## Ta3SnS6 (P63/mcm), (0001)-plane biaxial strain: -3%
PW91 results
density of states within about 0.4 eV of the Fermi level: 0.283 states/eV per atom

## VReS3Te (P3m1)
vdW-DF-C09 results
theoretical band gap: 0.00 eV

## W3Ag2 (Fmmm), +2.4% biaxial strain parallel to (100), zero out-of-plane strain
PBEsol results
density of states within about 0.2 eV of the Fermi level: 0.566 states/eV per atom
energy relative to the unstrained cell: 22.74 meV/atom
mean in-plane stress, positive in tension: 9.001 GPa

## AuCuSn2 (P-3m1), (0001)-plane biaxial strain: +2%
PBEsol results
density of states within about 0.4 eV of the Fermi level: 0.344 states/eV per atom
energy relative to the unstrained cell: 7.809 meV/atom
mean in-plane stress, positive in tension: 3.151 GPa

## YCo2Pb2 (I4/mmm)
PBEsol results
density: 10.14 g/cm³
mean distance to the nearest neighbour: 2.684 Å
lattice constant a: 4.335 Å
lattice constant c: 10.82 Å
mean distance from the Pb site to its 5 nearest neighbours: 2.584 Å

## alpha-MgCl2 (R-3m), +3% biaxial strain in the (0001) plane
GW (G₀W₀@PBE) results
theoretical band gap: 7.70 eV
experiment: unstrained MgCl2 (R-3m): band gap 7.5 eV (estimated from Cl K X-ray emission and absorption spectra)

## ZrTaAlC (P3m1)
LDA results
density of states within about 0.4 eV of the Fermi level: 0.355 states/eV per atom

## W2Se3Te (P3m1), -3% strain applied along the [11-20] axis
HSE06@PBE results
theoretical smallest direct gap: 1.881 eV

## Fe2AsI (P-6m2), same cell size and shape as Fe2AsBr
r2SCAN+rVV10 results
density of states within about 0.2 eV of the Fermi level: 0.951 states/eV per atom
mean Fermi velocity: 2.511 10⁵ m/s
spin polarisation near the Fermi level: -43.05 %
largest spin moment on one atom: 2.130 μB

## Cd5Ge3O8 (Cm)
rVV10 results
formation energy: -1.03 eV/atom

## Ca3PbF8 (Cmmm)
PBE+D3(BJ) results
theoretical band gap: 5.13 eV

## PbTiNAs (P3m1)
PBE results
lattice constant a: 3.287 Å
lattice constant c: 8.535 Å
density: 7.152 g/cm³
mean distance to the nearest neighbour: 2.327 Å

## anti-Ruddlesden-Popper Ca4Sb2O
GLLB-SC results
hole mass (harmonic mean over directions): 0.330 m_e

## CdHgSe2 (R3m), (0001)-plane biaxial strain: -3%
PBE+D3(BJ) results
energy relative to the unstrained cell: 13.25 meV/atom
mean in-plane stress, positive in tension: -2.360 GPa

## GaGe (I-4m2), on the lattice of SnGe
PBEsol results
theoretical band gap: 0.00 eV

## rhombohedral tungsten disulfide, under 3 GPa pressure
GW (G₀W₀@PBE) results
theoretical smallest direct gap: 2.472 eV
experiment: WS2 (3R, R3m) at ambient pressure: smallest direct gap 2.06 eV (77 K, A exciton transition energy, exciton binding not added)